Calculated properties

[vdW-DF-cx] Co3Pt6Ni2Pd in P-1: electronic density of states near the Fermi level (within about 0.4 eV) = 1.288 states/eV per atom, spin polarisation of the electronic states near the Fermi level = -55.93 %, max. atomic spin moment ms = 1.917 μB
[optPBE-vdW] orthorhombic YSc2InN4 in Pmm2, -2% biaxial strain in the (010) plane: calculated electronic band gap = 0.8 eV
[DFT (r2SCAN)] tetragonal W2Ti2GeSi7 in P4mm: phonon-limited in-plane resistivity ρab at 300 K = 16.54 micro-ohm cm, c-axis electron-phonon resistivity at 300 K = 27.88 micro-ohm cm, λep = 0.366, electron mean free path at 300 K = 9.750 nm
[CAM-B3LYP] alpha-PbO in P4/nmm, +1.6% uniaxial strain along [100]: calculated smallest direct gap = 5.933 eV; vs expt.: unstrained PbO (P4/nmm): smallest direct gap = 2.84 eV (300 K, optical absorption)
[hybrid DFT (HSE06)] tetragonal PtZn2Cu4 in I4/mmm: volume per atom = 14 Å3/atom
[r²SCAN+rVV10] monoclinic BiSI in P2_1/m: volume per atom = 35 Å3/atom; vs expt.: BiSI (Pnma): volume = 29.62 Å³/atom (diffraction)
[DFT-PBEsol] RbCaSbCl6 in P312: me* = 1.21 m_0
[r²SCAN+SOC] monoclinic Cs2ThPbS4 in P2/m: volume per atom = 32 Å3/atom